Task: estimate the r2SCAN meta-GGA result for Ti₂PbSrO₆ (P4mm) (external pressure of 2.5 GPa).
Answer: calculated smallest direct gap 2.436 eV

Q: What does SCAN give for PbNdV2O5 (P4/mmm)?
A: The calculated band gap is 0.0 eV.

Q: What does DFT (PBE) give for MnFeNi2 (Pmmm) (-2.4% uniaxial strain along [001])?
A: The longest distance from Ni to its first shell of neighbours is 2.616 Å and the mean transverse strain is 0.683 %.

Q: What does DFT (PBEsol) give for MnMo (Cmmm) (uniaxial strain ε = -1% along [100])?
A: The net magnetic moment is 0.7 μB per atom.

Q: What does DFT (PBE) give for indium fluoride (Pm-3m) (same cell size and shape as ScF₃)?
A: The calculated band gap is 4.3 eV.
In the lab, unstrained InF3 (R-3c) shows a band gap of 8.2 eV.

Q: What does PET-OMat-S (machine-learned potential) give for Zr₂Ba₂Ge₃O₁₂ (R-3)?
A: The shear modulus (Hill average) is 43.15 GPa, the Young's modulus (Hill average) is 114.0 GPa, the elastic constant C11 is 218.6 GPa, the elastic constant C12 is 126.9 GPa, the elastic constant C13 is 57.69 GPa and the elastic constant C33 is 116.7 GPa.

Q: What does DFT (PBEsol) give for ordered Hg₀.₅Zn₀.₅Te (R3m) ((11-20)-plane biaxial strain: -1%)?
A: The lattice constant c is 43.30 Å, the density is 7.005 g/cm³, the mean distance to the nearest neighbour is 2.683 Å, the shortest distance from Hg to its first shell of neighbours is 2.772 Å, the longest distance from Hg to its first shell of neighbours is 2.788 Å and the strain normal to the (11-20) plane is 0.914 %.

Task: estimate the GFN1-xTB (tight binding) result for titanium dioxide (P6₂22) ((11-20)-plane biaxial strain: -1.5%).
Answer: energy relative to the unstrained cell 1.926 meV/atom and mean in-plane stress, positive in tension -1.190 GPa

Q: What does DFT (PBE) give for silicon carbide (Pmma)?
A: The density of states within about 0.2 eV of the Fermi level is 0.239 states/eV per atom and the mean Fermi velocity is 7.551 10⁵ m/s.

Q: What does rigid-ion Morse (force field) give for tetragonal BTO (P4mm) ((001)-plane biaxial strain: -1.5%) (remark: doubtful; without LO-TO splitting)?
A: The highest zone-center phonon frequency is 662 cm⁻¹.
In experiments on unstrained BaTiO3 (P4mm), the highest zone-centre phonon is 515 cm⁻¹ (single crystal, Raman).

Task: estimate the DFT (PBE) result for NiCo₂Fe₃ (Cmmm) (uniaxial strain ε = -1% along [010]).
Answer: volume 11 Å³ per atom

Task: estimate the HSE06 hybrid DFT result for a sheet of titanium diselenide (same cell size and shape as SnSe₂).
Answer: calculated band gap 1.0 eV

Task: estimate the DFT (PBE) result for Sn₃Sb₄ (P6₃/m).
Answer: density 5.000 g/cm³, mean distance to the nearest neighbour 2.913 Å, lattice constant a 11.79 Å, lattice constant c 4.650 Å and mean distance from the Sb site to its 3 nearest neighbours 2.930 Å

Q: What does DFT (PBEsol) give for WHfCSi (R3m) ((0001)-plane biaxial strain: -2%)?
A: The density of states within about 0.2 eV of the Fermi level is 0.563 states/eV per atom, the mean Fermi velocity is 4.067 10⁵ m/s, the energy relative to the unstrained cell is 7.952 meV/atom and the mean in-plane stress, positive in tension is -4.460 GPa.

Task: estimate the DFT (PBEsol) result for TaBiSr₂O₆ (R-3) (biaxially strained by +3% in the (0001) plane, cell otherwise fixed).
Answer: energy relative to the unstrained cell 25.51 meV/atom and mean in-plane stress, positive in tension 8.876 GPa

Q: What does MACE-MPA-0 (machine-learned potential) give for Ru2GeSi (P21)?
A: The volume is 14 Å³ per atom.

Task: estimate the MACE-MPA-0 (machine-learned potential) result for Pt4GeSi3 (Pm) (remark: without LO-TO splitting).
Answer: highest zone-center phonon frequency 364 cm⁻¹

Task: estimate the GFN1-xTB (tight binding) result for Ga₆ZnSiN₈ (Pm).
Answer: bulk modulus 95 GPa

Task: estimate the DFT (PBE) result for Ir₂RuTiO₈ (Pmmm).
Answer: formation energy -1.4 eV per atom

Q: What does PET-OMAD-S (machine-learned potential) give for stannite CdCu₂SiTe₄ (I-42m)?
A: The volume is 27 Å³ per atom.

Q: What does DFT (PBEsol) give for Ta₂Zn₂O₇ (Fd-3m)?
A: The density is 7.643 g/cm³, the mean distance to the nearest neighbour is 2.021 Å, the lattice constant a is 10.17 Å and the mean distance from the Zn site to its 2 nearest neighbours is 2.201 Å.

Q: What does WC give for ordered Ta₀.₅Nb₀.₅O₂ (P-42₁m)?
A: The density of states within about 0.4 eV of the Fermi level is 0.441 states/eV per atom.

Task: estimate the MS2 result for TaGe2 (P6222).
Answer: density of states within about 0.2 eV of the Fermi level 0.383 states/eV per atom

Q: What does PET-OMat-S (machine-learned potential) give for Fe3Al (Fm-3m) (at 2.5 GPa) (remark: without LO-TO splitting)?
A: The highest zone-center phonon frequency is 363 cm⁻¹.

Task: estimate the DFT (PBEsol) result for SnGeS2 (P4/mmm).
Answer: lowest optical phonon at the zone centre (negative if imaginary) -138.6 cm⁻¹

Q: What does GLLB-SC give for ordered Sn₀.₂Si₀.₈C (P3m1)?
A: The mean electron effective mass is 0.38 electron masses.

Q: What does PET-OMat-S (machine-learned potential) give for TbLuTe₂ (R-3m)?
A: The elastic constant C44 is 50.21 GPa, the Poisson's ratio (Hill average) is 0.340, the longitudinal speed of sound in a polycrystal is 3.269 km/s, the transverse speed of sound in a polycrystal is 1.608 km/s and the elastic Debye temperature is 175.9 K.

Task: estimate the PBE0@PBE result for a sheet of PbMgO₂ (-3% in-plane biaxial strain).
Answer: calculated smallest direct gap 5.048 eV

Q: What does PW91 give for alpha-cristobalite silica?
A: The volume is 14 Å³ per atom.
Experimentally, it has a volume of 14.40 Å³/atom (338 K, diffraction).

Task: estimate the r2SCAN meta-GGA result for TiNbS₄ (P-6m2).
Answer: density of states within about 0.2 eV of the Fermi level 0.465 states/eV per atom

Q: What does DFT (PBEsol) give for CuCo6Ni (Pm)?
A: The spin polarisation near the Fermi level is -72.70 % and the largest spin moment on one atom is 1.617 μB.

Q: What does DFT (PBEsol) give for ordered Al₀.₇₅In₀.₂₅Sb₀.₅As₀.₅ (Pmm2)?
A: The longitudinal speed of sound in a polycrystal is 4.683 km/s, the transverse speed of sound in a polycrystal is 2.591 km/s and the elastic Debye temperature is 285.7 K.